Calculated properties

At the DFT (PBE) level, B2 ScRu [Pm-3m, no. 221] (+3% uniaxial strain along [110]) shows a calculated Eg of 0.00 eV.
According to DFT (PBE), ZnPbSe2 [P4mm] (on the lattice of ZnPbS2) has a calculated Eg of 0.00 eV.
At the PBE+D3 level, tetragonal NaBiF2Br2 [P4mm, no. 99] shows a calculated Eg of 1.66 eV.
At the rSCAN level, GaBP2 [P-4m2] shows a calculated Eg of 0.68 eV.
According to PBEsol+SOC, a 2D slab of ZrReSe4 has a calculated Eg of 0.00 eV.
At the hybrid DFT (HSE06) level, trigonal InAlAsBi [P3m1, no. 156] shows a calculated Eg of 0.00 eV.
According to PBEsol0, cubic perovskite strontium titanium oxide has a calculated Eg of 3.92 eV. In the lab, it shows a band gap of 3.2 eV (bulk).
According to DFT (PBEsol), hexagonal ZrSnSe2Te2 [P-6m2, no. 187] (at 3 GPa) has a calculated Eg of 0.00 eV.
At the GW (G0W0@PBE) level, trigonal ordered MoS1.5Se0.5 [P-3m1, no. 164] (+3% biaxial strain in the (0001) plane) shows a calculated Eg of 0.80 eV. When MoS1.5Se0.5 (alloy, P63/mmc) is measured, the optical gap is 1.79 eV (1 layer, photoluminescence).
According to DFT (PBEsol), monoclinic GeSiN2O [Cc, no. 9] (+3% biaxial strain in the (010) plane, other dimensions held) has a calculated Eg of 3.20 eV.
At the DFT (PBEsol) level, Bi2O3 [Fdd2] (+2% biaxial strain in the (010) plane, other dimensions held) shows a calculated Eg of 1.67 eV. In the lab, Bi2O3 (phase not stated) shows a band gap of 2.8 eV (n-type electrode).
According to DFT (PBE), trigonal HfVMoN3 [P3m1, no. 156] (at 4.5 GPa) has a calculated Eg of 0.19 eV.
According to HSE06@PBE, zinc-blende boron nitride has a calculated Eg of 5.85 eV. Experimentally, it has a band gap of 6.36 eV (zincblende, 298 K).
At the HSEsol level, SrTi2GeO6 [P4/mmm] (at 2 GPa) shows a calculated Eg of 3.43 eV.
According to r2SCANh, orthorhombic ordered Sc0.75Al0.25N [Cmmm, no. 65] has a calculated Eg of 1.34 eV.
At the hybrid DFT (HSE06) level, BaLaRu2O6 [Fm-3m] shows a calculated Eg of 0.00 eV.